Computed values

Task: estimate the r2SCAN+U+rVV10 result for SrGdMnO4 (No. 107).
Answer: cell volume per atom 12.7 Å³/atom

Task: estimate the r2SCAN+rVV10 result for BaTiS3 (Cc).
Answer: cell volume per atom 22.9 Å³/atom
Experiment gives BaTiS3 (P63/mmc) a volume of 22.92 Å³/atom (diffraction).